Simulation summary

zinc-blende HgSe in F-43m, -1% biaxial strain in the (111) plane
functional: SCAN
cell volume per atom: 28.8 Å3/atom
lab value: unstrained HgSe (F-43m): volume 28.07 Å³/atom (diffraction)

PbP2O6 in C2/m
functional: MACE-MPA-0 (machine-learned potential)
cell volume per atom: 15.7 Å3/atom
lab value: PbP2O6 (P21/c): volume 13.91 Å³/atom (diffraction)

WS3 in P4/ncc
functional: DFT (PBEsol)
cell volume per atom: 24.1 Å3/atom

CrPt4Pd in Pmmm
functional: MACE-MPA-0 (machine-learned potential)
cell volume per atom: 15.1 Å3/atom